Q: What does HSE06 give for CsBH₂F₂ (P-4m2) (Pmm2 ordered phase, 0% dissimilar pairs)?
A: The relative energy E_rel (reference: Imm2 ordering) is -72.55 meV/atom.

Q: What does rev-vdW-DF2 give for TeAsBr (P3m1)?
A: The ΔEf is -0.37 eV atom⁻¹.

Q: What does HSE06 give for BaSr₂S₃ (Immm)?
A: The atomic volume is 29.3 Å^3/atom.

Task: estimate the HSE12 result for NiIr₂Cu₂₁ (P2/m).
Answer: DOS near EF (about ±0.4 eV) 0.299 states/eV per atom

Task: estimate the mBEEF result for CeScSi (I4/mmm) (remark: doubtful: the cell isn't fully relaxed).
Answer: DOS near EF (about ±0.2 eV) 1.113 states/eV per atom, spin polarization near the Fermi level 84.03 % and max. atomic spin moment ms 1.226 μB
As measured, CeScSi (P-1) has an ordered moment of 1.51 μB (for Ce, 1.5 K, neutron powder diffraction).

Q: What does PBEsol give for a sheet of SnMoS4 (+3.2% biaxial strain in its plane) (remark: doubtful: the gap is so narrow that the bands may be inverted)?
A: The direction-averaged hole mass mh (harmonic mean) is 0.812 m_0.

Q: What does HSE06 give for TlPbGeO3F (P-6m2)?
A: The a-axis lattice constant is 5.902 angstrom, the unit cell dimension c is 4.713 angstrom, the density ρ is 6.438 g/cm³, the avg. NN distance rNN is 2.053 angstrom, the minimum first-shell distance around Pb is 2.357 angstrom and the distance from Pb to its farthest first-shell neighbor is 2.357 angstrom.

Q: What does HSE06 give for Mg₂Zn₃STe₄ (R3m)?
A: The theoretical smallest direct gap is 1.618 eV.